Calculated properties

crystal, symmetry, theory, volume [Å³ per atom], observed
NbAs, I41md, N12, 16.7, volume = 17.39 Å³/atom (diffraction)